Calculated properties

At the DFT-r2SCAN level, SrGe(BO3)2 [R-3] shows a volume per atom of 11 A^3/atom.
According to DFT-HSE06, hexagonal Mn2V3O8 [P63] has a volume per atom of 11 A^3/atom.
As measured, NaScO2 (R-3m) has a volume of 11.77 Å³/atom (diffraction). According to DFT-r2SCAN, O3-NaScO2 has a volume per atom of 12 A^3/atom.
According to DFT-r2SCAN, LaRhGe [Pnma] has a volume per atom of 20 A^3/atom.